First-principles data

Formula & Space group & Functional & Result & experiment \\
\hline
ErIrP & I41md, No. 109 & r²SCAN & degree of elongation of the equilibrium particle shape 1.14; ECS flatness 1; fraction of the Wulff shape covered by the predominant {hkl} family 52 %; mean specific surface energy of the Wulff polyhedron 1.46 J/m^2; formation energy ΔE_f for a 5 nm crystallite -1.145 eV atom⁻¹; Wulff shape sphericity Ψ 0.94 & - \\
Zr2CoCuGe2 & P3m1, No. 156 & r2SCAN+rVV10 & bulk modulus B_0 153 GPa & - \\
LiPd6Pt & Fm-3m & r²SCAN & volume 14.6 Å^3/atom & - \\
HfSiS & P4/nmm, No. 129 & r2SCAN+rVV10 & volume 16.5 Å^3/atom & volume 16.52 Å³/atom (diffraction) \\